Calculated properties

r2SCAN+rVV10 gives the (101) surface of CeTe2I2 [C2/m] (remark: perhaps lowered by a distortion) a surface formation energy of 0.23 J/m². r2SCAN+rVV10 gives a (310) slab of TaNb4C4 (tantalum niobium carbide) [I4/m, No. 87] a surface formation energy of 2.33 J/m². r2SCAN gives ScCo3B2 (scandium cobalt boride) [P6/mmm, No. 191] a shear modulus μ of 144 GPa and an elastic modulus of 357 GPa. r2SCAN predicts that Ga2Cu2Se3S [C2, No. 5] has a shear modulus μ of 34 GPa and an elastic modulus of 88 GPa. AMSET (on r2SCAN's bands) predicts that alpha-SrCN2 [Pnma, No. 62] has a μn (photodiode) of 16.3 cm² V⁻¹ s⁻¹ and a photodiode hole mobility μh of 5.8 cm² V⁻¹ s⁻¹. r2SCAN predicts that LaCu2Al4Si (lanthanum copper aluminum silicide) [Pmm2, No. 25] has a phonon-limited resistivity at 300 K along the most conductive direction (r2SCAN, with any spin-orbit correction) of 9.67 μΩ cm. r2SCANh gives ZnCu2GeSe2S2 [Pmn21, No. 31] a theoretical minimum vertical gap between the valence and conduction bands of 1.36 eV, a theoretical band gap in the presence of spin-orbit coupling of 1.35 eV, a ρ_calc of 5.03 g/cm3 and an E_hull (compound itself excluded from the hull) of 0 meV atom⁻¹. In experiments on ZnCu2GeSe2S2 (alloy, I-4), the band gap is 1.69 eV (film, external quantum efficiency edge). r2SCAN predicts that Li2W2O7 (lithium tungsten oxide) [P-1, No. 2] has a theoretical E_gap of 4.06 eV. In experiments on Li2W2O7 (P-1), the optical gap is 4.03 eV (powder, absorption onset in UV-Vis diffuse reflectance). r2SCAN, for the best-conducting or the mean polarisation predicts that Bi2O2(BO3) [Cmc21] (remark: above a zero of ε1 at 1.16 eV that is too damped to count) has a lowest plasmon energy ħω_p (highest-conductivity or averaged polarization) of 10.89 eV. HSE06 with spin-orbit coupling gives RbCuBr2 (rubidium copper bromide) [C2/c, No. 15] (donors: 10, acceptors: 10, bias: 0.3) a theoretical difference between the lowest direct and fundamental band gaps (E_dir − Eg) of 0.00 eV and a m*_DOS,e (n side) of 0.33 mₑ. r2SCANh predicts that MnIn2F6 (manganese indium fluoride) [P-1, No. 2] (remark: the magnetic order is undecided) has a magnetization M of 0.00 μB/atom. r2SCAN+rVV10 predicts that tetragonal double perovskite GaSr2SbO6 has a ρ_calc of 6.36 g/cm3, an E_hull (compound itself excluded from the hull) of -37 meV atom⁻¹ and a cohesion energy of 5.23 eV/atom. Experimentally, it has a density of 6.22 g/cm³ (tetragonal). r2SCAN+rVV10 predicts that a (100) slab of Ag2GeSeS2 [Cmc21, No. 36] has a valence band maximum below the vacuum level of 5.75 eV. a fit to the RPA's screening (on r2SCAN's bands) gives Li3NbO4 (lithium niobium oxide) [I-43m, No. 217] an inverse screening length μ of 1.41 Å⁻¹. r2SCAN gives K3BAs2 [C2/c, No. 15] a theoretical E_gap of 1.85 eV. r2SCAN gives MoSi2-type Al2Fe [I4/mmm, No. 139] a maximum local moment m_max of 0.91 Bohr magnetons, a volume magnetization μ0M of 0.00 T, a Fermi-level spin polarization magnitude of 0.00 % and a magnetic energy difference ΔE = E_other − EFM (lowest-energy other order) of -18 meV per magnetic atom. r2SCAN predicts that a (11-20) slab of intermetallic MnCo2Al4 [R-3m, No. 166] has a work function Φ of 4.67 eV. PBEsol gives Nb4AlC2 (niobium aluminum carbide) [P63/mmc, No. 194] a magnetization M of 0.00 μB/atom. r2SCAN+rVV10 predicts that NbSeSCl2 [P-1, No. 2] has a shear modulus μ of 17 GPa and an elastic modulus of 43 GPa. r2SCAN+rVV10 predicts that Ba2BiInO6 (barium bismuth indium oxide) [Fm-3m, No. 225] has a theoretical minimum vertical gap between the valence and conduction bands of 0.18 eV. r2SCAN+D4 predicts that intermetallic Ta4Nb3 [R-3m, No. 166] has a formation energy per atom of 0.00 eV/atom. HSE06+D3 gives WSe2 (tungsten selenide) [R3m, No. 160] a formation energy per atom of -0.63 eV/atom. Measurements on WSe2 (P63/mmc) find a formation enthalpy of -185.3 kJ/mol (298 K). r2SCAN+rVV10 gives La6WO12 [R-3] a magnetization M of 0.00 μB/atom. r2SCAN predicts that LaGaBi2 [P6/mmm] has a magnetization M of 0.00 μB/atom.